{"formula": "rhombohedral AuOCl (gold oxychloride)", "sg": "R-3, no. 148", "xc": "r2SCAN meta-GGA", "formation energy from the elements [eV atom⁻¹]": -0.29}
{"formula": "antifluorite sodium telluride", "xc": "r²SCANh", "formation energy from the elements [eV atom⁻¹]": -1.16, "lab value": "formation enthalpy -334.7 kJ/mol (cubic, 298 K)"}
{"formula": "In2SbPo2", "sg": "P-3m1", "xc": "r²SCAN+rVV10", "formation energy from the elements [eV atom⁻¹]": -0.20}
{"formula": "tetragonal Na2ZnSiO4 (sodium zinc orthosilicate)", "sg": "I-42m, no. 121", "xc": "r2SCAN meta-GGA", "formation energy from the elements [eV atom⁻¹]": -2.26}
{"formula": "2H-molybdenum ditelluride", "sg": "P63/mmc, no. 194", "xc": "r²SCAN+rVV10", "formation energy from the elements [eV atom⁻¹]": -0.30, "lab value": "MoTe2 (P21/m): formation enthalpy -84 kJ/mol (powder, 298.15 K, quoted from O'Hare and Hope)"}
{"formula": "cubic FeRuRhGe", "sg": "F-43m, no. 216", "xc": "r2SCAN meta-GGA", "formation energy from the elements [eV atom⁻¹]": -0.32}
{"formula": "MnTeO4", "sg": "P21/c", "xc": "PBE+U", "formation energy from the elements [eV atom⁻¹]": -1.59}
{"formula": "orthorhombic BaAl2Si2", "sg": "Pnma, no. 62", "xc": "r2SCAN meta-GGA", "formation energy from the elements [eV atom⁻¹]": -0.37}
{"formula": "cubic KVF6 (potassium hexafluorovanadate(V))", "sg": "Fm-3m, no. 225", "xc": "r2SCAN meta-GGA", "formation energy from the elements [eV atom⁻¹]": -3.06}
{"formula": "tetragonal Ca3Ru6Ga2Ge4", "sg": "I4/mmm, no. 139", "xc": "r2SCAN meta-GGA", "formation energy from the elements [eV atom⁻¹]": -0.47}
{"formula": "CaThPd6", "sg": "Fm-3m", "xc": "r2SCAN meta-GGA", "formation energy from the elements [eV atom⁻¹]": -0.81}
{"formula": "tetragonal CrB2O6", "sg": "I41, no. 80", "xc": "r2SCAN meta-GGA", "formation energy from the elements [eV atom⁻¹]": -2.08}
{"formula": "trigonal LiSc2BCl2", "sg": "P-3m1, no. 164", "xc": "r2SCAN meta-GGA", "formation energy from the elements [eV atom⁻¹]": -1.44}
{"formula": "cubic LiCu2Ge", "sg": "Fm-3m, no. 225", "xc": "r2SCAN meta-GGA", "formation energy from the elements [eV atom⁻¹]": -0.17}
{"formula": "NaCu4S4", "sg": "P2/m", "xc": "r2SCAN meta-GGA", "formation energy from the elements [eV atom⁻¹]": -0.43}
{"formula": "orthorhombic CoMn2O5(OH)", "sg": "Pmn21, no. 31", "xc": "r²SCAN+U", "formation energy from the elements [eV atom⁻¹]": -1.53}
{"formula": "Li5InS4", "sg": "I222", "xc": "r2SCAN meta-GGA", "formation energy from the elements [eV atom⁻¹]": -1.31}
{"formula": "trigonal KMnVO4", "sg": "P321, no. 150", "xc": "GGA-PBEsol", "formation energy from the elements [eV atom⁻¹]": -2.10}
{"formula": "BaNi2ThO6", "sg": "Fm-3m", "xc": "r²SCAN+U", "formation energy from the elements [eV atom⁻¹]": -2.26}
{"formula": "hexagonal HfTaN2", "sg": "P63/mmc, no. 194", "xc": "r2SCAN meta-GGA", "formation energy from the elements [eV atom⁻¹]": -1.47}
{"formula": "ThCr2Si2-type NpCo2Si2", "xc": "r2SCAN meta-GGA", "formation energy from the elements [eV atom⁻¹]": -0.60}
{"formula": "orthorhombic Cs2AgAlC6", "sg": "Amm2, no. 38", "xc": "r2SCAN meta-GGA", "formation energy from the elements [eV atom⁻¹]": 0.32}
{"formula": "tetragonal CoCrO(PO4)", "sg": "P4122, no. 91", "xc": "r²SCAN+U", "formation energy from the elements [eV atom⁻¹]": -2.21}
{"formula": "hexagonal SnNb3S6", "sg": "P-6m2, no. 187", "xc": "r2SCAN meta-GGA", "formation energy from the elements [eV atom⁻¹]": -1.12}